DFT results

rhombohedral Ba4N2HI (R-3m, No. 166), Cl_{I} defect, 1 out of 4 / DFT (PBEsol) / calculated largest energy gap near the Fermi level 0.947 eV / calculated E_LUMO − E_HOMO 0.947 eV
(11-20)-oriented rhombohedral HgCs4P2 surface (R-3m, No. 166), 15.3 Å thick layer / HSE06 hybrid DFT / surface energy per unit area 0.21 J/m²
cubic MoW2Nb (F-43m, No. 216) / r2SCAN meta-GGA / atomic volume 16.2 Å³ per atom
Ir2Mo, (001)-oriented film, thickness ≈ 11 Å, indexed as {0001} in the underlying hexagonal cell, Rh substituted for the outermost Ir / vdW-DF2 / calculated band gap 0.00 eV
Hf4InC2Sb, (11-20) film, about 8 Å thick (on the ordered crystal's own axes), with As for the outermost Sb / DFT (PBEsol) / workfunction 3.72 eV
monoclinic Al2In4AsSb5 (C2, No. 5) / MACE-MPA-0 (machine-learned potential) / Hill-averaged shear modulus GH 19.63 GPa / E_VRH 51.39 GPa / max. Γ phonon freq. (computed cell) 302.1 1/cm / Poisson's ratio (Hill) 0.309 / empirical Vickers hardness estimate 2.964 GPa / polycrystalline longitudinal sound velocity 3.737 km/s
monoclinic ordered W0.6Mo0.4S2 (Cm, No. 8), ultrathin sheet, 2-layer slab / HSE06+D3(BJ) / calculated band gap 1.74 eV
(100)-oriented orthorhombic AlGa3BAs5 surface (Imm2, No. 44), 7.7 Å thick layer / r2SCAN meta-GGA / ⟨dNN⟩ 2.326 angstrom / slab thickness d between the centres of the outermost atoms 6.934 angstrom / min. internuclear distance 2.030 angstrom
trigonal ordered Sc0.25In0.375Ga0.375N (P3m1, No. 156), neutral Sc_{In} defect (site 3 of 3), 48-atom cell, μi = μi(pure element) / PET-OMat-S (machine-learned potential) / formation energy E_f -3.49 eV
(11-20)-oriented trigonal BiCoRbCl6 surface (P312, No. 149), 13.4 Å thick layer / r2SCAN meta-GGA / IP 6.05 eV
(11-20)-oriented hexagonal GaNiV surface (P-6m2, No. 187), 6.1 Å thick layer / HSE06 hybrid DFT (remark: doubtful: it includes the strain energy of another functional's geometry) / surface energy per unit area 2.25 J/m²
Ca4In3 (R-3) / DFT-LDA / electronic DOS in a window of about ±0.4 eV centered on the Fermi energy 0.555 states/eV per atom
(100)-oriented K2NiF4-type Ca2SiO4 surface, 3.6 Å thick layer / r²SCAN+D3(BJ) / surface energy per unit area 1.33 J/m²
(010)-oriented orthorhombic ordered W0.5Mo0.5GeSi surface (Amm2, No. 38), 9.2 Å thick layer / HSE06 hybrid DFT (remark: doubtful: it includes the strain energy of another functional's geometry) / surface energy per unit area 2.27 J/m²
triclinic Zr5HfN5 (P-1, No. 2), Mo_{Zr} defect (site 3 of 3), 1 out of 15 / SevenNet-l3i5 (machine-learned potential) / substitution energy 3.19 eV
(110)-oriented tetragonal Zn4YSr3 surface (P4/mmm, No. 123), 5.3 Å thick layer / HSE06 hybrid DFT (remark: doubtful: it includes the strain energy of another functional's geometry) / surface energy per unit area 0.61 J/m²
monoclinic WMgO4, Y_{Mg} defect, 1 out of 4 / mBJ / calculated largest energy gap near the Fermi level 3.720 eV / calculated E_LUMO − E_HOMO 0.762 eV [measured: undoped WMgO4 (wolframite, monoclinic, P2/c): band gap 4.06 eV]
Cu2TeBr6 (R-3), sheet, 1 layer / HSE06+D3 / IP 6.77 eV
tetragonal WO3 (P4/ncc, No. 130), Te_{W} defect, 1 out of 8 / DFT-LDA (remark: doubtful: it includes the strain energy of another functional's geometry) / substitution energy 5.73 eV
rhombohedral Zr2HfAl4C6 (R3m, No. 160), neutral V_{C} defect (site 4 of 6), 52 atoms per supercell / r²SCAN+SOC / electronic DOS in a window of about ±0.4 eV centered on the Fermi energy 0.166 states/eV per atom
tetragonal Sn4InPd3La2 (P-4m2, No. 115) / r2SCAN meta-GGA / electronic DOS in a window of about ±0.4 eV centered on the Fermi energy 0.374 states/eV per atom
tetragonal Pd2CoTi3 (P4/mmm, No. 123), neutral Ti_{Pd} defect, 24-atom cell, μi = μi(pure element) / DFT (PBEsol) / formation energy E_f 1.39 eV
(001)-oriented monoclinic RhCa2F8 surface (C2/m, No. 12), 8.5 Å thick layer / HSE06 hybrid DFT / magnetic moment 0.09 μB/atom
Sc3Ir2Ga3 (P31m), neutral Ir interstitial, 24-atom cell, from the pure elements / PET-OMAD-S (machine-learned potential) / formation energy E_f -1.52 eV
ordered InP0.8Sb0.2, (010)-oriented film, parent-cubic {110} orientation, with a thickness of about 11 Å / TASK / calculated min. direct gap 1.454 eV
tetragonal Rh2MgSi (P4/mmm, No. 123), neutral V_{Mg} defect, 32-atom cell, μi = μi(pure element) / DFT (PBEsol) / formation energy E_f 2.17 eV
(100)-oriented tetragonal ordered Mg0.4Hg0.2Zn0.4Se surface (I-4m2, No. 119), 6.2 Å thick layer / SOGGA (remark: doubtful: it includes the strain energy of another functional's geometry) / surface energy per unit area 0.43 J/m²
tetragonal Pd4S (P-42_1c, No. 114) / HISS / atomic volume 14.8 Å³ per atom
monoclinic Sn4Ge2S3Te3 (Pm, No. 6), Sb_{Te} defect (next to 6 Sn), 1 out of 6 / r2SCAN meta-GGA / cell parameter a 7.160 angstrom / b lattice parameter 4.143 angstrom / cell parameter along the c axis 11.10 angstrom / avg. dopant–NN distance (6 neighbors) 3.071 angstrom / relative change in volume per atom -1.936 %
monoclinic Al5Cr2Hf (C2/m, No. 12), Nb_{Hf} defect, 1 out of 4 / vdW-DF2 / electronic DOS in a window of about ±0.4 eV centered on the Fermi energy 0.750 states/eV per atom / spin polarization near the Fermi level 25.13 % / total spin moment ms of the cell 19.91 μB / maximum local spin moment 2.580 μB
V3W2Mo3 (Immm), (010) surface, 10.9 Å film / DFT (PBEsol) / electronic DOS in a window of about ±0.2 eV centered on the Fermi energy 0.731 states/eV per atom
Zr4Ta2C5 (C2/m) / r2SCAN meta-GGA / average distance from C to its 6 nearest neighbors 2.292 angstrom